DFT results

crystal, symmetry, system, theory, result, experimental value
CH₃Cl, Cmc2₁, -, HSE06+D3, lattice parameter a 6.382 angstrom; cell parameter along the b axis 5.084 angstrom; unit-cell parameter c 7.552 angstrom; ρ 1.369 g/cm3; mean nearest-neighbour (NN) spacing 1.224 angstrom; shortest Cl–neighbor distance in the first coordination shell 1.774 angstrom, -
MnS, I-4m2, -, DFT (PBEsol), lattice parameter a 3.835 angstrom; unit-cell parameter c 5.222 angstrom; ρ 3.761 g/cm3; mean nearest-neighbour (NN) spacing 2.320 angstrom, "MnS (alabandite, Fm-3m): density 4.0546 g/cm³ (X-ray)"
ordered Mg₀.₆Zn₀.₄O, C2/m, -1.5% equibiaxial strain in (010), HSE06 hybrid DFT, lattice parameter a 9.780 angstrom; cell parameter along the b axis 3.021 angstrom; unit-cell parameter c 7.215 angstrom; ρ 5.079 g/cm3; mean nearest-neighbour (NN) spacing 2.076 angstrom; shortest Mg–neighbor distance in the first coordination shell 2.065 angstrom, -
Zn₂CdO₃, P3m1, -, r2SCAN meta-GGA, lattice parameter a 3.306 angstrom; unit-cell parameter c 8.329 angstrom; ρ 6.132 g/cm3; mean nearest-neighbour (NN) spacing 1.991 angstrom, -
CaRu2GeAs, I4mm, -, r2SCAN meta-GGA, lattice parameter a 4.218 angstrom; unit-cell parameter c 10.10 angstrom; ρ 7.202 g/cm3; mean nearest-neighbour (NN) spacing 2.585 angstrom; shortest Ge–neighbor distance in the first coordination shell 2.424 angstrom; maximum distance from Ge to its first-shell neighbors 2.690 angstrom, -
ZrMo2O8, Pmn21, +1% uniaxial strain along [001], r2SCAN meta-GGA, lattice parameter a 5.899 angstrom; cell parameter along the b axis 7.309 angstrom; unit-cell parameter c 9.286 angstrom; ρ 3.410 g/cm3; mean nearest-neighbour (NN) spacing 1.783 angstrom; shortest Mo–neighbor distance in the first coordination shell 1.691 angstrom, "ZrMo2O8 (Pmn21): a = 5.88, b = 7.316, c = 9.139 Å (diffraction, on the paper's own axes); unstrained ZrMo2O8 (phase not stated): density 3.9 g/cm³"
WMoS3Se, P3m1, -, r²SCAN+D3(BJ), lattice parameter a 3.201 angstrom; unit-cell parameter c 12.52 angstrom; ρ 6.800 g/cm3; mean nearest-neighbour (NN) spacing 2.425 angstrom; shortest W–neighbor distance in the first coordination shell 2.405 angstrom; maximum distance from W to its first-shell neighbors 2.519 angstrom, -
Sn₃Ge₃S₂Se₂Te₂, Cm, -, DFT (PBEsol), lattice parameter a 21.21 angstrom; cell parameter along the b axis 4.104 angstrom; unit-cell parameter c 7.320 angstrom; ρ 5.814 g/cm3; mean nearest-neighbour (NN) spacing 2.705 angstrom; conventional unit-cell parameter β 109.5 degrees, -